Computed values

revPBE predicts that monoclinic ordered Zr0.25Ti0.75O2 [C2/m, No. 12] has a calculated energy band gap of 2.0 eV. HSE06@PBE predicts that the (11-20) surface of trigonal ordered Cd0.5Zn0.5S [P3m1, No. 156] (3.9 Å thick) has a calculated energy band gap of 3.7 eV. HSE06@PBE predicts that a 2D sheet of rhombohedral B4N3P [R-3m, No. 166] (thickness of 5 layers) has a calculated energy band gap of 3.7 eV. vdW-DF-C09 gives Ge3Si [Cm] a calculated energy band gap of 0.2 eV. GGA-PBEsol predicts that orthorhombic ordered Si0.5Ge0.5O2 [C222_1, No. 20] has a calculated energy band gap of 4.1 eV. PBE0@PBE gives SiGe5N8 [Pm] a calculated energy band gap of 4.7 eV. When NiI2 (R-3m) is measured, the band gap is 2.03 eV (film, 1 layer, 2 K, scanning tunnelling spectroscopy). LDA (VWN) gives a 2D sheet of CdCl2-type NiI2 (thickness of 2 layers) (remark: not the ground state) a calculated energy band gap of 0.0 eV. Measurements on bulk CoGe (P213) find a band gap of 0 eV (metallic, no gap). r2SCAN meta-GGA predicts that the (1 0 0) surface of monoclinic CoGe (5.6 Å thick) has a calculated energy band gap of 0.0 eV.